{"compound": "alpha-germanium(II) selenide", "system": "freestanding sheet, 2-layer-thick film", "experimental value": "GeSe (orthorhombic (GeS-type, Pnma)): ionisation energy 5.47 eV (photoemission)", "method": "LDA", "ionization energy [eV]": 4.76}